{"formula": "TbNb4S8", "sg": "P6_3/mmc, No. 194", "xc": "r²SCAN", "formation energy [eV/atom]": -1.6}
{"formula": "La2Si2O7", "sg": "P21/c", "xc": "r²SCAN", "volume [Å³/atom]": 15, "experiment": "La2Si2O7 (P-1): volume = 13.17 Å³/atom (diffraction)"}
{"formula": "Fe5Pt4Au(1 0 5)", "sg": "P4/mmm, No. 123", "xc": "r²SCAN", "surface energy [J/m2]": 1.8}
{"formula": "TiSi2-type TiGe2", "xc": "the RPA on formation and cohesion (on r2SCAN's orbitals)", "remark": "from hcp Ti", "formation energy by the RPA [eV per atom]": -0.38}
{"formula": "AcPd2Pb", "sg": "Pmma, No. 51", "xc": "r²SCAN", "shear modulus [GPa]": 21, "Young's modulus [GPa]": 58}
{"formula": "CrO3", "sg": "Ama2, No. 40", "xc": "r2SCAN+rVV10", "volume [Å³/atom]": 14, "experiment": "volume = 14.71 Å³/atom (diffraction)"}
{"formula": "Sr4Ti2GeO10", "sg": "I4/mmm, No. 139", "xc": "HSE", "volume [Å³/atom]": 12}
{"formula": "1T-TiSe2", "xc": "r2SCAN+rVV10", "bulk modulus [GPa]": 37}
{"formula": "SrLaGaZrO6", "sg": "Pc, No. 7", "xc": "r²SCAN", "magnetic moment [μB/atom]": 0.0}
{"formula": "Mg5Nb4O15(0 1 3)", "sg": "P1, No. 1", "xc": "r²SCAN", "surface energy [J/m2]": 1.1}
{"formula": "Ti3Ir2AlO", "sg": "Fd-3m, No. 227", "xc": "GGA-PBEsol", "formation energy [eV/atom]": -1.4}
{"formula": "Cd2Au2O7", "sg": "Fd-3m, No. 227", "xc": "r2SCANh", "magnetic moment [μB/atom]": 0.0}